compound; symmetry; case; functional; remark; result; experimental value
Sb₂FeAlO₆; C2/m, monoclinic; -; WC; doubtful: it includes the strain energy of another functional's geometry; enthalpy of formation -1.6 eV/atom; -
protoenstatite (magnesium metasilicate); -; -1.2% (001) biaxial strain; PET-OMAD-S+D3(BJ) (machine-learned potential); -; "total energy per atom referenced to zero strain 2.389 meV atom⁻¹; half-trace of the in-plane stress tensor (compression negative) -3.067 GPa"; -
In2NAs; R3m; +1.6% biaxial strain in the (0001) plane, other dimensions held; MACE-MPA-0 (machine-learned potential); -; "total energy per atom referenced to zero strain 5.227 meV atom⁻¹; half-trace of the in-plane stress tensor (compression negative) 2.271 GPa"; -
Cs₃BrI₂; P4/mmm, tetragonal; +1.5% (001) biaxial strain; DFT-HSE06; -; calculated Eg 5.0 eV; -
silver bismuth selenide; I4₁/amd, tetragonal; -; PET-OMat-S (machine-learned potential); -; energy relative to the P4/mmm phase -49.28 meV atom⁻¹; -
Ge2SiN4; Cc; -1.5% biaxial strain in the (001) plane; DFT-PBEsol; -; "cell parameter a 6.628 Å; b 9.307 Å; unit cell dimension c 5.795 Å; volumetric mass density 5.191 g/cm^3; mean distance to the closest neighbouring atom 1.771 Å; distance from nitrogen to the closest atom in its first coordination shell 1.730 Å"; -
silver aluminum sulfide; P3m1, trigonal; uniaxial strain ε = +1% along [11̄00]; AM05; -; calculated Eg 1.8 eV; unstrained AgAlS2 (I-42d): band gap 3.13 eV (single crystal, room-temperature gap)
SnSiGe₂; I4̄2d, tetragonal; -2% (001) biaxial strain; DFT-PBE; -; mean atomic volume 25 Å³/atom; -
zinc blende SiGe; -; -1% (001) biaxial strain; Tersoff (force field); -; lowest optical-branch frequency at the BZ center (negative for an imaginary mode) 447.5 1/cm; -
MgGeN2; P3m1; +3% uniaxial strain along [0001]; DFT-PBEsol; -; calculated direct band gap 0.154 eV; MgGeN2 (Pna21): band gap 4.28 eV (film, optical transmittance)
KTiPCl; R3m; -; DFT-PBE; -; "average vF 0.978 10⁵ m/s; maximum atom-resolved spin moment 0.745 μB"; -
SnSb₂Te₄; -; sheet, +1.5% equibiaxial in-plane strain; DFT-PBEsol; -; "total energy per atom referenced to zero strain 3.199 meV atom⁻¹; average in-plane stress σ2D (+ tensile, − compressive) 1.472 N/m"; -
SnGe₃Se₂S₂; Pm, monoclinic; -; GLLB-SC; -; calculated Eg 1.4 eV; -
alpha-quartz SiO2; P3221; -; DFT-PBEsol; -; mean atomic volume 13 Å³/atom; volume 12.57 Å³/atom (diffraction)
Au2CoSn; C2/m; at 0.5 GPa; PW91; -; net magnetization 0.4 μB/atom; -
Hg8Se2Te3S3; Pm; -; DFT-PBE; -; "volumetric mass density 7.379 g/cm^3; mean distance to the closest neighbouring atom 2.684 Å; cell parameter a 7.732 Å; b 4.470 Å; unit cell dimension c 14.83 Å; interaxial angle β in the conventional cell 100.2 deg"; -
K₂ReF₄Cl₂; P4/mmm, tetragonal; -; DFT-PBE; -; mean atomic volume 22 Å³/atom; -
MgZn₃O₄; Cm, monoclinic; -; DFT-PBEsol; -; "cell parameter a 11.81 Å; b 3.255 Å; unit cell dimension c 5.609 Å; volumetric mass density 4.980 g/cm^3; mean distance to the closest neighbouring atom 1.969 Å; interaxial angle β in the conventional cell 118.4 deg"; -
TaNb₃O₈; Cmmm, orthorhombic; uniaxial strain ε = +1% along [001]; DFT-r2SCAN; -; mean atomic volume 12 Å³/atom; -
Al₄SbP₃; P4̄3m, cubic; uniaxial ε_[001] = +2%, ε⊥ = 0; MACE-MPA-0+D3(BJ) (machine-learned potential); -; lowest optical-branch frequency at the BZ center (negative for an imaginary mode) 99.78 1/cm; -
rock-salt LaAs; Fm-3m; -; PBE+D3; doubtful; DOS within ~0.2 eV of EF 0.115 states/eV per atom; -
Gd₂Ta₂O₇Cl₂; C2/m, monoclinic; -; PBE+U; -; "cell parameter a 15.50 Å; b 3.926 Å; unit cell dimension c 6.876 Å; interaxial angle β in the conventional cell 113.9 deg"; -
FePtPdNi; R3m, rhombohedral; -1% (101̄0) biaxial strain; DFT-PBEsol; -; out-of-plane strain normal to (101̄0) 0.887 %; -
Sr2NF; R-3m; -; SevenNet-0 (machine-learned potential); -; "elastic modulus C44 21.29 GPa; ν_VRH 0.296; longitudinal sound velocity vl (polycrystalline) 4.512 km/s; transverse elastic wave velocity in the polycrystal 2.429 km/s; Debye characteristic temperature from elastic data 300.6 K"; -
GeSiO4; Cmmm; -; GW (G₀W₀@PBE); -; calculated direct band gap 4.717 eV; -
PbSi5C5Sn; P3m1; -; DFT-PBE; doubtful: it includes the strain energy of another functional's geometry; enthalpy of formation 0.3 eV/atom; -
disilicon dinitride oxide; Cmc2₁, orthorhombic; uniaxial strain ε = -2% along [100]; PBE+D3(BJ); -; calculated Eg 5.1 eV; -
TiSnTe₄; P3̄m1, trigonal; -; PBE+D3(BJ); -; enthalpy of formation -0.4 eV/atom; -
FeCoPdNi; Pmmm; +2.4% shear strain between [001] and [100]; DFT-PBE; -; net magnetization 1.4 μB/atom; unstrained FeCoPdNi (alloy, Fm-3m): saturation moment per atom 1.453 μB (50 K, isothermal magnetization)
tin monophosphide; I4mm, tetragonal; -; PET-MAD-S 1.6 (machine-learned potential); without LO-TO splitting; highest-frequency Γ mode without LO–TO splitting 271 1/cm; -
Sn₂Te₃S; Cm, monoclinic; -1.5% (010) biaxial strain; LAK; -; DOS within ~0.4 eV of EF 0.309 states/eV per atom; -
La₂CoO₄; Cmce, orthorhombic; relaxed from Cmce; DFT-PBEsol; -; net magnetization 0.2 μB/atom; -